Calculated properties

BaPb3 [R-3m, rhombohedral], -2.25% biaxial strain in the (0001) plane, other dimensions held / PET-OMAD-S (machine-learned potential) / E_strained − E_unstrained: 7.450 meV/atom / ⟨σ∥⟩ (tension positive): -1.760 GPa
ZnSc2O4 [Fd-3m] / DFT (r2SCAN) / reciprocal of the direction-averaged inverse hole effective mass: 1.004 m_e / VRH shear modulus G: 80.06 GPa / modulus of elasticity (Hill average): 206.7 GPa / single-crystal elastic constant C11: 247.1 GPa / single-crystal elastic constant C12: 123.6 GPa
RbPbI2Br [P4/mmm, tetragonal], at 2 GPa / DFT (PBE) / reciprocal of the direction-averaged inverse hole effective mass: 0.109 m_e
argutite (GeO2), -0.75% uniaxial strain along [001] / PET-OMAD-S (machine-learned potential) / average volume per atom: 9.4 Å³/atom [observed: unstrained GeO2 (P42/mnm): volume = 9.22 Å³/atom (diffraction)]
BSbO4 [P6422, hexagonal] / PBEsol+D3 / ΔE relative to P3121: 226.7 meV/atom
CaOsO3 [I4/mcm, tetragonal], +0.75% uniaxial strain along [110] / DFT (PBE) / a-axis length: 5.627 Å / c lattice constant: 7.637 Å / mass density: 7.644 g/cm^3 / mean nearest-neighbour (NN) spacing: 2.067 Å / minimum first-shell distance around Ca: 2.376 Å / longest Ca bond length in the first coordination shell: 2.377 Å
FeCoO2 [P4/mmm, tetragonal], +1.5% biaxial strain in the (001) plane / LAK (remark: not the ground state) / density of states within about 0.2 eV of the Fermi energy: 0.803 states/eV per atom / average Fermi velocity: 1.241 10⁵ m/s / DOS spin polarization near EF: -100 % / largest atomic spin magnetic moment: 3.847 μ_B
CaMn2Sb2 [P-3m1, trigonal], -2.4% biaxial strain in the (0001) plane, other dimensions held / DFT (PBEsol) (remark: doubtful) / density of states within about 0.2 eV of the Fermi energy: 0.386 states/eV per atom
Sb2Se8I [I422] / PW91 / density of states within about 0.4 eV of the Fermi energy: 0.419 states/eV per atom
In2GaP3 [I-4m2] / PET-OMat-S (machine-learned potential) / average volume per atom: 24.5 Å³/atom
Sn4GeSeTe4 [R3m] / hybrid DFT (HSE06) / calculated Eg (direct): 0.671 eV
CaAgAs [P63/mmc], on the lattice of SrAgAs / PBE+D3(BJ) / single-crystal elastic constant C44: 16.14 GPa / VRH Poisson's ratio: 0.259 / longitudinal sound velocity vl (polycrystalline): 3.634 km/s / transverse sound velocity vt of the polycrystalline aggregate: 2.071 km/s / Debye characteristic temperature from elastic data: 236.2 K [observed: unstrained CaAgAs (P-62m): Debye temperature = 278 K (single crystal, calorimetric, low-temperature Cp/T fit with T^3 and T^5 terms)]
CdIn2GeO6 [P-6m2, hexagonal] / LAK / average volume per atom: 13.5 Å³/atom
Pb2SnO4 [P42/mbc, tetragonal], +2.4% biaxial strain in the (100) plane, other dimensions held / DFT (PBE) (remark: doubtful) / E_strained − E_unstrained: 6.398 meV/atom
ZrSiC2 [P63mc, hexagonal] / DFT (PBE) (remark: doubtful: it includes the strain energy of another functional's geometry) / formation energy from the elements: -0.01 eV atom⁻¹
Mo4S3Se4Te [P3m1] / r2SCAN+D3(BJ) / reciprocal of the direction-averaged inverse hole effective mass: 1.136 m_e
lonsdaleite Ge / DFT (LDA) (remark: without LO-TO splitting) / highest-frequency Γ mode without LO–TO splitting: 293 cm-1 [observed: highest zone-centre phonon = 299 cm⁻¹ (4-layer polytype, powder, Raman)]
TiN [Fm-3m, cubic], on the lattice of HfN / DFT (PBE) / B0: 106 GPa [observed: unstrained TiN (rock-salt, Fm-3m): bulk modulus = 318 GPa]
Ta2O5 [Cmmm], -1.6% biaxial strain in the (001) plane / DFT (PBEsol) / longest Ta bond length in the first coordination shell: 2.160 Å / (001) out-of-plane strain: 0.176 %
InAl2P3 [P3m1, trigonal], +2% uniaxial strain along [1-100], other dimensions held / GFN1-xTB (tight binding) / E_strained − E_unstrained: 3.177 meV/atom / applied uniaxial stress (σ > 0 for tension): 2.181 GPa
MgZnO2 [P-4m2, tetragonal], -1.6% biaxial strain in the (110) plane / PBE+D3(BJ) / electron band mass: 0.27 m_e
HfZrS4 [P-3m1, trigonal], +1.6% biaxial strain in the (0001) plane / MACE-MPA-0+D3(BJ) (machine-learned potential) / E_strained − E_unstrained: 6.106 meV/atom / ⟨σ∥⟩ (tension positive): 2.687 GPa
TiReFeNi [P4mm, tetragonal] / MACE-MPA-0 (machine-learned potential) / lowest optical phonon frequency at Γ (imaginary shown as negative): 104.5 cm-1
MgZnPI [P3m1], at 4 GPa / DFT (PBEsol) (remark: doubtful) / static relative permittivity: 12.3